Simulation summary

InAlAs2 [R3m] by HSE06 → phonon thermal conductivity in the direction of highest conductivity at 300 K from HSE06 Boltzmann transport calculations 28.73 W m⁻¹ K⁻¹
Y3GaO6 [Cmc21] by HSE06 → phonon thermal conductivity in the direction of highest conductivity at 300 K from HSE06 Boltzmann transport calculations 6.24 W m⁻¹ K⁻¹
hexagonal Al4C3 (aluminum carbide) [No. 186] by HSE06 → phonon thermal conductivity in the direction of highest conductivity at 300 K from HSE06 Boltzmann transport calculations 23.26 W m⁻¹ K⁻¹
triclinic K4SnO4 (potassium orthostannate) [No. 2] by HSE06 → phonon thermal conductivity in the direction of highest conductivity at 300 K from HSE06 Boltzmann transport calculations 1.44 W m⁻¹ K⁻¹
orthorhombic TiGeO4 [No. 65] by HSE06 → phonon thermal conductivity in the direction of highest conductivity at 300 K from HSE06 Boltzmann transport calculations 26.87 W m⁻¹ K⁻¹
rhombohedral CaTi(BO3)2 [No. 148], temperature: 300 by HSE06 → phonon thermal conductivity in the direction of highest conductivity at 300 K from HSE06 Boltzmann transport calculations 9.77 W m⁻¹ K⁻¹, HSE06-BTE average κ_lat at 300 K with no isotope scattering 8.60 W m⁻¹ K⁻¹, 4-phonon scattering normalised by total scattering for heat-transporting modes at 300 K (phonon Boltzmann equation, HSE06 hybrid DFT) 5.2 %, phonon mean free path at 50% cumulative lattice thermal conductivity at 300 K (BTE, HSE06) 21.6 nm, 300 K lattice thermal conductivity (LTC) along a from the Peierls–Boltzmann equation using HSE06 9.77 W m⁻¹ K⁻¹, lattice contribution to the thermal conductivity along b at 300 K (Boltzmann transport, HSE06 hybrid functional) 9.77 W m⁻¹ K⁻¹
chalcopyrite cadmium germanium phosphide by HSE06 → phonon thermal conductivity in the direction of highest conductivity at 300 K from HSE06 Boltzmann transport calculations 15.55 W m⁻¹ K⁻¹
tetragonal strontium samarium aluminum oxide SrSmAlO4 [No. 107], temperature: 300 by HSE06 → phonon thermal conductivity in the direction of highest conductivity at 300 K from HSE06 Boltzmann transport calculations 6.40 W m⁻¹ K⁻¹, HSE06-BTE average κ_lat at 300 K with no isotope scattering 5.87 W m⁻¹ K⁻¹, 4-phonon scattering normalised by total scattering for heat-transporting modes at 300 K (phonon Boltzmann equation, HSE06 hybrid DFT) 15.2 %, phonon mean free path at 50% cumulative lattice thermal conductivity at 300 K (BTE, HSE06) 33.4 nm, 300 K lattice thermal conductivity (LTC) along a from the Peierls–Boltzmann equation using HSE06 6.40 W m⁻¹ K⁻¹, lattice contribution to the thermal conductivity along b at 300 K (Boltzmann transport, HSE06 hybrid functional) 6.40 W m⁻¹ K⁻¹
orthorhombic tin selenide Sn3Se4 [No. 55], temperature: 300 by HSE06 (remark: k-mesh untested) → phonon thermal conductivity in the direction of highest conductivity at 300 K from HSE06 Boltzmann transport calculations 2.40 W m⁻¹ K⁻¹, HSE06-BTE average κ_lat at 300 K with no isotope scattering 1.56 W m⁻¹ K⁻¹, 300 K lattice thermal conductivity (LTC) along a from the Peierls–Boltzmann equation using HSE06 0.89 W m⁻¹ K⁻¹, lattice contribution to the thermal conductivity along b at 300 K (Boltzmann transport, HSE06 hybrid functional) 1.33 W m⁻¹ K⁻¹, κ_L along c at 300 K (HSE06, phonon BTE) 2.40 W m⁻¹ K⁻¹
KTbTe4 [P4/nbm] by HSE06 → phonon thermal conductivity in the direction of highest conductivity at 300 K from HSE06 Boltzmann transport calculations 1.65 W m⁻¹ K⁻¹
tetragonal Cu2ZnSnS4 (CZTS) [No. 82], temperature: 300 by HSE06 → phonon thermal conductivity in the direction of highest conductivity at 300 K from HSE06 Boltzmann transport calculations 8.91 W m⁻¹ K⁻¹, HSE06-BTE average κ_lat at 300 K with no isotope scattering 8.59 W m⁻¹ K⁻¹, 4-phonon scattering normalised by total scattering for heat-transporting modes at 300 K (phonon Boltzmann equation, HSE06 hybrid DFT) 18.0 %, phonon mean free path at 50% cumulative lattice thermal conductivity at 300 K (BTE, HSE06) 261.1 nm, 300 K lattice thermal conductivity (LTC) along a from the Peierls–Boltzmann equation using HSE06 8.33 W m⁻¹ K⁻¹, lattice contribution to the thermal conductivity along b at 300 K (Boltzmann transport, HSE06 hybrid functional) 8.33 W m⁻¹ K⁻¹; vs measured: thermal conductivity 5.1 W/(m K) (single crystal, 295 K, 3-omega method)
monoclinic yttrium tungsten nitride YWN3 [No. 15] by HSE06 → phonon thermal conductivity in the direction of highest conductivity at 300 K from HSE06 Boltzmann transport calculations 10.98 W m⁻¹ K⁻¹